Computed values

compound; symmetry; functional; volume [A^3/atom]; observed
orthorhombic Mg₂Cu; Fddd; r2SCAN meta-GGA; 18; volume 18.22 Å³/atom (diffraction)